Calculations on AlBi2FeO6 [R3] with DFT-PBEsol (remark: doubtful) yield an electron effective mass m* of 5.33 m0.
Measurements on unstrained AgCl (Fm-3m) find a band gap of 3.2 eV (indirect). Calculations on B1 silver chloride (ε_biax = -1% in the (111) plane) with GW (G0W0 from PBE) yield a theoretical bandgap energy of 2.38 eV.
With rev-vdW-DF2, we obtain for Ge₂BiAsTe₅ [P3m1] a directionally averaged hole effective mass (harmonic mean) of 0.056 m0.
With PBE+D3(BJ), we obtain for In2Ga2SSe3 [P3m1] an atomic volume of 26.1 A^3/atom.
Calculations on Ag₃Co₃Sn₂ [R3m] (magnetic ordering: ferromagnetic) with DFT-PBE yield a ΔHf of 0.21 eV/atom.
Calculations on Rb₄PdPtC₄ [C2/m] (sheared by +3% between the [010] and [100] axes) with HSE06@PBE yield a theoretical bandgap energy of 2.19 eV.
Calculations on MnFeCo₂Ni₄ [Pmm2] with DFT (LDA) yield a density of states N(E) averaged over approximately EF ± 0.2 eV of 1.157 states/eV per atom, a spin polarisation of the electronic states near the Fermi level of -5.03 % and a largest local magnetic moment (spin contribution) of 2.744 μ_B.
With LDA (VWN), we obtain for Gd₃CSb [Pm3̄m] a largest local magnetic moment (spin contribution) of 6.942 μ_B.
Calculations on TaNbP2 [Imm2] (+3% biaxial strain in the (100) plane) with DFT-PBE yield a total energy per atom referenced to zero strain of 27.17 meV per atom and a mean biaxial stress (tension positive) of 8.898 GPa.
With DFT-PBEsol, we obtain for AlB2-type HfB2 [P6/mmm] a density of states N(E) averaged over approximately EF ± 0.2 eV of 0.100 states/eV per atom.
With PBE+D3(BJ), we obtain for Sb₄OSe₄Te [Cm] a ΔHf of -0.33 eV/atom.
As measured, Si0.5Ge0.5 (diamond-type random alloy, Fd-3m) has a highest zone-centre phonon of 490 cm⁻¹ (film, 300 K, Raman scattering). With GFN1-xTB (tight binding), we obtain for 2H-Si₀.₅Ge₀.₅ (remark: without LO-TO splitting) a highest Γ-point phonon frequency of 333 cm⁻¹.
Calculations on In₄AlGaSe₃S₃ [Cm] (ε_biax = -2% in the (001) plane) with DFT (LDA) yield an electron effective mass m* of 0.25 m0.
In experiments on unstrained Ba3SrTa2O9 (P63/mmc), the volume is 16.34 Å³/atom (diffraction). With DFT (LDA), we obtain for Ba₃SrTa₂O₉ [P3̄m1] (ε_biax = -4.5% in the (0001) plane) an atomic volume of 14.5 A^3/atom.
Calculations on Ti₂Nb₃WN₆ [P3m1] with DFT-PBE yield a density of states N(E) averaged over approximately EF ± 0.4 eV of 0.448 states/eV per atom.
Calculations on PbSnO₂S [P4/mmm] with DFT-PBE yield a density of 7.360 g cm⁻³, a nearest-neighbor distance averaged over all atoms of 2.340 Å, a cell length a of 4.135 Å, a c-axis lattice parameter of 5.145 Å and an average nearest-neighbor distance at the 4-coordinate Sn site of 2.068 Å.
Calculations on SnSiGe2 [P3m1] with DFT (LDA) yield an atomic volume of 24.3 A^3/atom.
As measured, MgY (Pm-3m) has a volume of 27.20 Å³/atom (diffraction). With PET-OMat-S (machine-learned potential), we obtain for B2 MgY [Pm3̄m] an atomic volume of 27.4 A^3/atom.
With DFT-PBE, we obtain for GeSi₂ [C2/c] a directionally averaged hole effective mass (harmonic mean) of 0.197 m0.
Experiment gives TiO2 (rutile, P42/mnm) a density of 4245 kg/m³ (calculated from lattice parameters). With DFT-PBEsol, we obtain for cubic titanium dioxide [Fm3̄m] a density of 4.857 g cm⁻³, a nearest-neighbor distance averaged over all atoms of 2.070 Å, a cell length a of 4.780 Å and an average nearest-neighbor distance at the 8-coordinate Ti site of 2.070 Å.
Calculations on GeSSe [P3m1] with r2SCAN+rVV10 yield an atomic volume of 21.4 A^3/atom.
With PET-OMAD-S (machine-learned potential), we obtain for InGaAl2N4 [I-4] (at 2.5 GPa) an atomic volume of 11.7 A^3/atom.
Calculations on TlSbO₃ [R3̄] with MS2 yield a directionally averaged hole effective mass (harmonic mean) of 2.346 m0.
With DFT-PBEsol, we obtain for MgHgSeTe [R3m] (-1.5% uniaxial deformation along [11̄00]) a theoretical smallest valence-to-conduction band gap at the same k-point of 0.165 eV.